DFT results

HLE16 predicts that a neutral sulfur monovacancy (site 2 of 6) in MgHgZn₄S₆ in P3m1 (36-atom cell) has a calculated max. energy gap near E_F of 1.534 eV and a calculated energy gap between occupied and unoccupied states of 1.534 eV.
GW (G0W0 from r2SCAN) predicts that neutral phosphorus on the aluminum site in Al₄Sb₃P in P4̄3m (32-atom cell) has a calculated max. energy gap near E_F of 0.724 eV and a calculated energy gap between occupied and unoccupied states of 0.724 eV.
DFT-HSE06 gives AgCu2SbS4 in I-42m a calculated max. energy gap near E_F of 0.770 eV and a calculated energy gap between occupied and unoccupied states of 0.717 eV.
DFT-PBEsol predicts that a rubidium-for-potassium substitution in KH₄F₅ in I4₁/a (1 in 4) has a calculated max. energy gap near E_F of 7.514 eV and a calculated energy gap between occupied and unoccupied states of 7.514 eV.
DFT-r2SCAN predicts that a neutral rubidium monovacancy (next to 8 Rb and 6 Sb) in Rb₅AgSb₂ in R3̄m (32-atom cell) has a calculated max. energy gap near E_F of 1.062 eV and a calculated energy gap between occupied and unoccupied states of 0.000 eV.
DFT-r2SCAN predicts that a tungsten-for-zinc substitution (site 2 of 3) in Zn₃Mo₂O₉ in P2₁/m (1 in 6) has a calculated max. energy gap near E_F of 2.051 eV and a calculated energy gap between occupied and unoccupied states of 0.299 eV.
When In0.25Ga0.75N (alloy, wurtzite, P63mc) is measured, the band gap is 2.71 eV (film, spectroscopic ellipsometry). DFT (LDA) predicts that an oxygen-for-nitrogen substitution (next to 2 Ga and 2 In) in InGa₃N₄ in Pmm2 (1 in 16) has a calculated max. energy gap near E_F of 0.770 eV and a calculated energy gap between occupied and unoccupied states of 0.000 eV.
DFT-HSE06 predicts that Te substituting for Sb (site 2 of 8) in Ga5Al3Sb8 in Cm (1 in 24) has a calculated max. energy gap near E_F of 0.721 eV and a calculated energy gap between occupied and unoccupied states of 0.000 eV.
DD-RSH-CAM gives an antimony-for-zinc substitution (next to 1 Se and 3 Te) in MgZn₃Se₂Te₂ in P3m1 (1 in 12) (remark: doubtful) a calculated max. energy gap near E_F of 0.829 eV, a net spin magnetic moment per cell of 0.999 μB and a largest on-site spin moment of 0.385 μB.
DFT-r2SCAN gives In₃Al₄As₅Sb₂ in Cm a calculated max. energy gap near E_F of 0.675 eV and a calculated energy gap between occupied and unoccupied states of 0.675 eV.
In the lab, undoped Ca2Nb2O7 (phase not stated) shows a band gap of 4.3 eV (powder). B3LYP gives a molybdenum-for-niobium substitution in cubic pyrochlore Ca₂Nb₂O₇ (1 in 8) (remark: doubtful) a calculated max. energy gap near E_F of 1.924 eV.
r2SCAN+D3(BJ) predicts that BaMgS₂O₈ in R3̄ has a calculated max. energy gap near E_F of 7.119 eV and a calculated energy gap between occupied and unoccupied states of 7.119 eV.
In experiments on undoped AgInS2 (I-42d), the band gap is 1.87 eV (300 K). DFT-HSE06 gives a hafnium-for-indium substitution in chalcopyrite AgInS₂ in I4̄2d (1 in 10) a calculated max. energy gap near E_F of 1.571 eV and a calculated energy gap between occupied and unoccupied states of 0.000 eV.
r2SCAN+rVV10 predicts that Ba3W2O9 in R-3c has a calculated max. energy gap near E_F of 3.918 eV and a calculated energy gap between occupied and unoccupied states of 3.918 eV.
Measurements on undoped HfO2 (monoclinic, P21/c) find a band gap of 5.31 eV (powder, 300 K, diffuse reflectance). HSEsol predicts that a silver-for-hafnium substitution in cotunnite HfO₂ (1 in 8) has a calculated max. energy gap near E_F of 3.371 eV, a calculated energy gap between occupied and unoccupied states of 1.500 eV, a net spin magnetic moment per cell of 1 μB and a largest on-site spin moment of 0.298 μB.
DFT-HSE06 predicts that a neutral bismuth monovacancy (site 2 of 2) in ZnBi₂MnO₆ in R3 (30-atom cell) has a calculated max. energy gap near E_F of 0.952 eV, a calculated energy gap between occupied and unoccupied states of 0.952 eV, a net spin magnetic moment per cell of 6 μB and a largest on-site spin moment of 2.797 μB.